According to PBEsol, ordered In0.25Ga0.75As0.5Sb0.5 [P3m1, #156] (remark: doubtful: it includes the strain energy of another functional's geometry) has a formation enthalpy of -0.1 eV atom⁻¹.
According to PBE, the (10-10) surface of TiZr2N3 (titanium zirconium nitride) [P-3m1, #164] (film 11.0 angstroms in thickness) has a WF of 3.6 eV.
According to PBE, the (110) surface of half-Heusler TiNiSn [F-43m] (4.1 Å film) has a calculated minimum direct energy gap of 0.416 eV.
According to SevenNet-0 (machine-learned potential), the FeB-type HfSi (100) surface (film 13.6 angstroms in thickness) has a surface energy σ of 2.3 J/m^2.
According to r2SCAN, a neutral O vacancy (next to 1 Co, 1 Ge and 2 Mg) in MgCoGeO4 [Imma] (28-atom cell) has a calculated largest energy gap near the Fermi level of 1.002 eV and a calculated energy separation between the highest filled and lowest empty states of 1.002 eV.
At the HSE03 level, a (10-10) film of Sr (about 7 Å thick) (remark: doubtful: this k-mesh is coarse for a metal) shows a WF of 2.6 eV.
At the PBEsol level, the intermetallic TiCd (100) surface [P4/nmm, #129] (film 8.6 angstroms in thickness) shows an average distance from each atom to its closest neighbor of 2.759 Å, an extent of the slab's atomic coordinates along the surface normal of 6.828 Å and a closest atom–atom distance of 2.651 Å.
At the SCAN level, the (11-20) surface of InGaTe2 [R-3m] (8.4 Å film) shows a WF of 4.7 eV.
According to PBE, Ga2Sc5InN8 [P1] has a mean nearest-neighbour (NN) distance of scandium for a coordination number of 4 of 2.138 Å.
According to PBE, Se on the N site (Se_N) (next to 6 W) in W2MoN3 (tungsten molybdenum nitride) [P-6m2, #187] (1-in-12 doping, with +2% equibiaxial strain parallel to (0001)) (remark: doubtful: it includes the strain energy of another functional's geometry) has a substitutional energy of 4.3 eV.
According to PBEsol, B19 TiPt [Pmma] has a calculated band gap of 0.0 eV.
At the PET-OMAD-S+D3(BJ) (machine-learned potential) level, wurtzite GaAs [P63mc] shows an average volume per atom of 22 Å^3/atom. Experiment gives GaAs (F-43m) a volume of 22.59 Å³/atom (diffraction).
At the PBE+D4 level, a sheet of BiSbSeTe2 [R3m] (2 layers) (remark: doubtful) shows a CBM depth below vacuum of 4.5 eV.
According to RPBE, ordered In0.5Al0.5N [P3m1, #156] has a calculated band gap of 0.4 eV. In experiments on In0.5Al0.5N (alloy, wurtzite, P63mc), the optical gap is 2.56 eV (film, sputtered on sapphire, degenerate n-type 10^20-10^21 cm-3, Burstein-Moss shifted).
At the PBEsol level, ZrTiO4 [P21/m] shows an average volume per atom of 11 Å^3/atom.
At the PBEsol level, the (001) surface of B20 MnSi [P213] (4.5 Å film) shows a magnetic moment per atom of 1.1 μ_B/atom.